Calculated properties

We ran RPBE on the (100) surface of CSi2 [Imm2] (8.0 Å film) and found that its ionization potential is 5.05 eV.
When the (001) face of alpha-NaVO3 (8.4 Å thick layer) is calculated with DFT (LDA), the ionization potential is 6.75 eV.
When a 2D form of ordered In0.5Ga0.5S0.5Se0.5 [R3m] (4-layer) is calculated with DFT (LDA) (remark: doubtful), the ionization potential is 6.26 eV.
We ran DFT-PBE on the (101) face of Cs2SnBr2I4 [I4/mmm] (20.5 Å thick layer) and found that its ionization potential is 5.68 eV.
When the (110) surface of rock-salt KCl [Fm-3m] (8.8 Å film) is calculated with HSE06@PBE, the ionization potential is 6.83 eV. In the lab, KCl (Fm-3m) shows an ionisation energy of 8.6 eV (slow-electron absorption).
We ran PBE+D3(BJ) on a 2D form of ordered GeAs0.5P0.5 [Cm] (2-layer) (remark: doubtful) and found that its ionization potential is 4.90 eV.
We ran DFT (LDA) on the (010) face of SnGe2Te3 [Cm] (8.6 Å thick layer) and found that its ionization potential is 4.96 eV.
We ran DFT-PBE on the (11-20) face of RbLaCl4 [R-3m] (7.6 Å thick layer) and found that its ionization potential is 7.09 eV.
We ran SCAN on the (010) surface of InGaAlAs3 [Imm2] (10.3 Å film) and found that its ionization potential is 5.17 eV.
When the (100) surface of SnSiO4 [Pmn21] (4.4 Å film) is calculated with DFT-PBE, the ionization potential is 6.67 eV.
We ran HSE06@PBE on substitutional Ge in a sheet of P (on 1 of 32 sublattice sites) and found that its ionization potential is 6.14 eV.
When the (10-10) face of ordered Ge0.75Si0.25 [P6_3mc] (H-terminated 13.9 Å slab) is calculated with DFT-r2SCAN, the ionization potential is 4.52 eV.
When the (11-20) face of CdHgAsI [R3m] (9.2 Å thick layer) is calculated with DFT-PBEsol, the ionization potential is 5.29 eV.
We ran DFT (LDA) on the (10-10) face of MgSn2Br6 [P-31m] (12.2 Å thick layer) and found that its ionization potential is 6.09 eV.
When the (010) face of Ta2O5 [Cmmm] (19.5 Å thick layer) is calculated with DFT-PBEsol, the ionization potential is 5.64 eV.
When the (100) face of Ga6P5As [C2] (11.8 Å thick layer) is calculated with DFT-PBE, the ionization potential is 5.23 eV.
When the (001) face of Pb3Se2Te [Immm] (13.2 Å thick layer) is calculated with LAK, the ionization potential is 4.77 eV.
We ran DFT-PBE on a 2D form of HfRe2S3Se3 (remark: doubtful) and found that its ionization potential is 5.14 eV.
When a 2D form of BiSb3Se2Te4 is calculated with LAK, the ionization potential is 5.09 eV.
We ran DFT (LDA) on the (001) face of tetragonal GeO2 (7.2 Å thick layer) and found that its ionization potential is 7.04 eV.
When the (010) face of ordered Ga0.25Al0.75P0.25Sb0.75 [Cm] (10.6 Å thick layer) is calculated with DFT-PBEsol, the ionization potential is 4.91 eV.
When the (110) face of CsKSe [F-43m] (5.7 Å thick layer) is calculated with WC, the ionization potential is 3.03 eV.
When the (100) face of t-HfO2 (9.0 Å thick layer) is calculated with DFT-r2SCAN, the ionization potential is 5.29 eV.
When the (11-20) face of ordered In0.5Ga0.5Sb [P3m1] (4.5 Å thick layer) is calculated with DFT-PBE, the ionization potential is 4.90 eV.
We ran PW91 on a 2D form of MoSe2 and found that its ionization potential is 5.39 eV.
When a 2D form of ordered TaRhTe0.5S3.5 is calculated with RPBE (remark: doubtful), the ionization potential is 5.30 eV.
We ran DFT-HSE06 on a 2D form of InSbSe3 [R3m] (layer number N = 1) (remark: doubtful) and found that its ionization potential is 5.59 eV.
We ran revTPSS on the (100) face of alpha-cristobalite SiO2 (12.7 Å thick layer) and found that its ionization potential is 7.28 eV. As measured, SiO2 (amorphous) has an ionisation energy of 9.4 eV.
We ran DFT-HSE06 on the (11-20) face of Si3Ge2Sn [P3m1] (H-terminated 6.0 Å slab) and found that its ionization potential is 5.17 eV.
We ran optB88-vdW on the (10-10) surface of wurtzite GaAs [P63mc] (3.5 Å film) and found that its ionization potential is 5.39 eV. Experimentally, GaAs (F-43m) has an ionisation energy of 5.47 eV (vacuum-cleaved surface).
We ran DFT (LDA) on the (100) face of ordered PbS0.5Se0.5 [P4/nmm] (4.3 Å thick layer) and found that its ionization potential is 4.94 eV.
We ran DFT-PBEsol on the (110) surface of NbNO [I41md] (7.0 Å film) and found that its ionization potential is 6.35 eV.